Calculated properties

We ran DFT-PBEsol on rhombohedral As and found that its volume per atom is 20.9 Å3/atom. Experiment gives it a volume of 21.52 Å³/atom (299 K, diffraction).